With DFT (PBE), we obtain for RbKBrI (P4/mmm) a bulk modulus of 11 GPa.
Calculations on In4PSb3 (Cm, No. 8) with PET-OMAD-S (machine-learned potential) yield a bulk modulus of 46 GPa.
As measured, TiCdO3 (phase not stated) has a bulk modulus of 214 GPa. With r2SCAN meta-GGA, we obtain for TiCdO3 (R3c, No. 161) a bulk modulus of 150 GPa.
Experimentally, Sb (R-3m) has a bulk modulus of 38 GPa (adiabatic, ultrasonics). Calculations on bcc Sb with r2SCAN meta-GGA yield a bulk modulus of 65 GPa.
With PET-OMat-S (machine-learned potential), we obtain for AlGa2PSb2 (Imm2, No. 44) a bulk modulus of 53 GPa.
When CdSe (wurtzite, P63mc) is measured, the bulk modulus is 53.7 GPa. Calculations on zinc-blende CdSe with MACE-MPA-0 (machine-learned potential) yield a bulk modulus of 39 GPa.
With DFT-LDA, we obtain for Hg4SSe2Te (Amm2) a bulk modulus of 55 GPa.
Experiment gives GaAs (F-43m) a bulk modulus of 74.8 GPa. With DFT (PBEsol), we obtain for GaAs (P63/mmc) a bulk modulus of 78 GPa.
Calculations on CdNa6Br8 (Fm-3m, No. 225) with r²SCAN+D3(BJ) yield a bulk modulus of 21 GPa.
When Cu2O (Pn-3m) is measured, the bulk modulus is 111.96 GPa (Cu2O type, adiabatic, Hill average from single-crystal elastic constants, ultrasonic pulse). With r2SCAN meta-GGA, we obtain for cuprite (Cu2O) a bulk modulus of 130 GPa.
Calculations on Mg2CaN2 (P-3m1, No. 164) with WC yield a bulk modulus of 100 GPa.
Calculations on BaAlBO3F2 (P-62c) with SevenNet-0 (machine-learned potential) yield a bulk modulus of 67 GPa.